Sr2CaRuO6 (I4/m) was studied in DFT (r2SCAN), where its average volume per atom equals 13.5 Å³ per atom.
BiSO (I4/mmm) was studied in DFT (PBEsol), where its average volume per atom equals 18.5 Å³ per atom.
AgIn2PSe2 (I-4m2) ((001)-plane biaxial strain: -0.5%) was studied in optPBE-vdW, where its average volume per atom equals 28.4 Å³ per atom.
half-Heusler TaPtGa (ε_[110] = +2%, uniaxial) was studied in DFT (PBEsol), where its average volume per atom equals 18.0 Å³ per atom.
Within DFT (r2SCAN), CoRhF6 (R-3) is found to have an average volume per atom of 11.8 Å³ per atom.
Si3GeC6 (Cm) was studied in OFR2, where its average volume per atom equals 10.2 Å³ per atom.
Hf2O (P-3m1) was studied in DFT (r2SCAN), where its average volume per atom equals 15.2 Å³ per atom.
BaNiO3 (P6_3mc) (ε_[1-100] = +1.6%, uniaxial) was studied in DFT (PBEsol), where its average volume per atom equals 13.1 Å³ per atom. When unstrained BaNiO3 (P63mc) is measured, the volume is 13.20 Å³/atom (diffraction).
Within DFT (PBEsol), InGa5B2Sb8 (R3m) (-1% uniaxial strain along [11-20]) is found to have an average volume per atom of 26.3 Å³ per atom.
Within hybrid DFT (HSE06), Y2ScInN4 (P4/mmm) ((001)-plane biaxial strain: +3%) is found to have an average volume per atom of 13.9 Å³ per atom.
Within Hartree-Fock, Ga2SeS2 (Cm) is found to have an average volume per atom of 28.1 Å³ per atom.
AgAuCl4 (C2/c) was studied in r²SCAN+D3(BJ), where its average volume per atom equals 24.3 Å³ per atom. In the lab, AgAuCl4 (C2/c) shows a volume of 24.88 Å³/atom (diffraction).
Within MACE-MPA-0 (machine-learned potential), Ba5Sb2OTe (P4/mmm) is found to have an average volume per atom of 39.4 Å³ per atom.
ScAlN2 (P4/nmm) was studied in PET-OMAD-S (machine-learned potential), where its average volume per atom equals 9.9 Å³ per atom.
Within DFT (PBEsol), TiPdAl (P6_3/mmc) ((0001)-plane biaxial strain: +2%) is found to have an average volume per atom of 15.3 Å³ per atom.
Within DFT (PBEsol), MgHgS2 (Pmc2_1) is found to have an average volume per atom of 23.9 Å³ per atom.